DFT results

tetragonal ordered Hf0.5Zr0.5O2 (No. 113) / r²SCAN / calculated E_gap 4.34 eV
tetragonal Ba2SnTiO6 (No. 123) / PBEsol / E_f -2.76 eV/atom
InB2N2Sb (Cm) / PBEsol / length of lattice vector a 9.699 angstrom / unit-cell edge length b 2.630 angstrom / lattice parameter c 7.768 angstrom / volumetric mass density 4.982 g cm⁻³ / nearest-neighbor distance averaged over all atoms 1.723 angstrom / β angle of the conventional unit cell 105.7 °
NaBr (Pm-3m) / PET-MAD-S 1.6 (machine-learned potential) / cell volume per atom 25.0 Å³ per atom; vs experiment: NaBr (Fm-3m): volume = 26.65 Å³/atom (305 K, diffraction)
C, sheet, -2.4% biaxial strain in its plane / GFN1-xTB (tight binding) (remark: without LO-TO splitting) / ω_max(Γ) 1662 1/cm
orthorhombic KLaZr2O6 (No. 25) / SevenNet-0 (machine-learned potential) / E_f -3.18 eV/atom
trigonal Bi2SbTe3 (No. 156), uniaxially strained by -1.2% along [1-100] / PBE+D3(BJ) / calculated E_gap 0.00 eV
hexagonal Sc5PtSb3 (No. 193), (0001) biaxial strain, ε = +1.5% / PBE / mean density of states in a window of roughly ±0.4 eV centred on EF 0.931 states/eV per atom / E_strained − E_unstrained 5.208 meV atom⁻¹ / direction-averaged in-plane stress σip (positive for tension) 2.490 GPa
wurtzite ZnTe (P63mc), +1.6% biaxial strain in the (0001) plane / PBE / length of lattice vector a 4.430 angstrom / lattice parameter c 7.118 angstrom / volumetric mass density 5.298 g cm⁻³ / nearest-neighbor distance averaged over all atoms 2.685 angstrom / minimum first-shell distance around Zn 2.685 angstrom / longest Zn bond length in the first coordination shell 2.703 angstrom; vs experiment: unstrained ZnTe (wurtzite, P63mc): a = 4.31, c = 7.09 Å (298 K); unstrained ZnTe (zincblende, F-43m): density = 5.636 g/cm³
orthorhombic Co2FeAl (No. 65) / PBE+D2 / largest atomic spin magnetic moment 2.766 μB; vs experiment: CoFe0.5Al0.5 (Pm-3m): ordered moment = 2.68 μB (film, 10 nm, for Fe, 300 K, XMCD sum rules)
cubic Cs2TlBiCl6 (No. 225) / PBEsol / E_f -1.46 eV/atom
Se (P3121), at 4.5 GPa / PW91 (remark: doubtful: it includes the strain energy of another functional's geometry) / enthalpy relative to the C2/m phase -76.84 meV atom⁻¹
TiO2-II (No. 60), (010) biaxial strain, ε = +1% / GFN1-xTB (tight binding) / E_strained − E_unstrained 1.611 meV atom⁻¹ / direction-averaged in-plane stress σip (positive for tension) 2.801 GPa
orthorhombic CoPdF4 (No. 65), (001) biaxial strain, ε = +1.5% / PBE / largest atomic spin magnetic moment 2.559 μB / direction-averaged in-plane stress σip (positive for tension) 1.400 GPa
tetragonal ordered Cd0.5Hg0.5S (No. 115), (001) biaxial strain, ε = -1.5% / Stillinger-Weber (force field) / cell volume per atom 24.6 Å³ per atom
orthorhombic MoReS2Te2 (No. 44), under biaxial strain of +2% in the (010) plane, other dimensions fixed / r²SCAN (remark: doubtful) / mean density of states in a window of roughly ±0.4 eV centred on EF 0.401 states/eV per atom